Simulation summary

ThZrTiO6 [Cm], neutral Th vacancy, 36-atom cell; OFR2; net spin moment of the cell 4 μB; largest spin moment on one atom 0.581 μB
Ti4WRu3 [P4/mmm], Ta substituting for Ti (8-fold site), 1 in 16; r2SCAN+rVV10; density of states within about 0.4 eV of the Fermi level 0.498 states/eV per atom
Ir₂Cu₃Al₅ [#12], neutral point defect Irᵢ, 30-site supercell, all Δμ = 0 relative to the elemental phases; LDA (remark: doubtful: it includes the strain energy of another functional's geometry); formation energy -1.02 eV
Y2Cu2Te [P-6m2]; r2SCAN; density of states within about 0.4 eV of the Fermi level 0.612 states/eV per atom
Fe5Ga2Al [I4/mmm], Sn substituting for Ga, 25% Sn; MS-PBEl; density of states within about 0.4 eV of the Fermi level 0.854 states/eV per atom; spin polarisation near the Fermi level -34.67 %; net spin moment of the cell 18.85 μB; largest spin moment on one atom 2.531 μB
Hf₃Au₂CuAl₃(10-10) surface [#189], 17.5-Å-thick slab; r2SCAN; theoretical band gap 0.00 eV
Rh2CoSb [I4/mmm]; optPBE-vdW; density of states within about 0.4 eV of the Fermi level 0.736 states/eV per atom; spin polarisation near the Fermi level -37.08 %; largest spin moment on one atom 1.608 μB [expt.: ordered moment = 1.95 μB (single crystal, for Co, 25 K, XMCD sum rules)]
ZrAgZn₂ [#123], neutral point defect Zn_Zr, simulation box of 32 atoms; HSE06; density of states within about 0.4 eV of the Fermi level 0.412 states/eV per atom
Fe2Co3Ge [P-3m1]; r2SCAN+rVV10; theoretical band gap 0.00 eV
YScSi [I4/mmm], (100) surface, 6.3 Å film; r2SCAN+D3(BJ); density of states within about 0.2 eV of the Fermi level 1.276 states/eV per atom
Mn₃FeCoPd₂Ni [#12]; HSE06; theoretical band gap 0.00 eV
ScIrCoGa(110) surface [#216], 10.7-Å-thick slab; HSE06 (remark: doubtful); spin polarisation near the Fermi level 16.88 %
CaRhSn₂(001) surface [#63], 14.9-Å-thick slab; HSE06; work function 4.06 eV
Zr5AlPb2 [I4/mcm]; MACE-MPA-0 (machine-learned potential) (remark: without LO-TO splitting); highest zone-center phonon 294 cm-1
ScNi₃B₂ [#74], neutral point defect V_Ni (4-fold site), simulation box of 36 atoms; r2SCAN; density of states within about 0.4 eV of the Fermi level 0.478 states/eV per atom
VPd9Zn2 [P4/mmm], neutral Zn vacancy, 48-atom cell, from the pure elements; PET-OMat-S (machine-learned potential); formation energy 2.40 eV
BaRhPtIn₂(100) surface [#129], 9.3-Å-thick slab; PET-OMat-S (machine-learned potential); surface energy 0.71 J/m2
Ta₅Mo₃ [#12]; PET-MAD-S 1.6 (machine-learned potential); lowest optical phonon at the zone centre (negative if imaginary) 84.21 cm⁻¹
InGa3Se4 [Pmm2], Sb substituting for Se (site 2 of 4), 1 in 16; rVV10; substitution energy 1.81 eV
Y₃PtPd₂In₃(10-10) surface [#189], 6.6-Å-thick slab; PBEsol; surface energy 1.44 J/m2
Sb₂S₂Te [#160], two-dimensional structure, thickness 1 layer; PBEsol+D3(BJ) (remark: doubtful); ionization potential 4.86 eV
TiNbV(110) surface [#129], 4.5-Å-thick slab; SCAN+rVV10; density of states within about 0.2 eV of the Fermi level 1.562 states/eV per atom
Ba₂MgH₆ [#225]; PBEsol; volume 14.0 Å³/atom
Y₅Si₃ [#140]; PBEsol (remark: doubtful: it relaxed to a cell whose proportions differ from the given one's by over 8%); density of states within about 0.4 eV of the Fermi level 1.093 states/eV per atom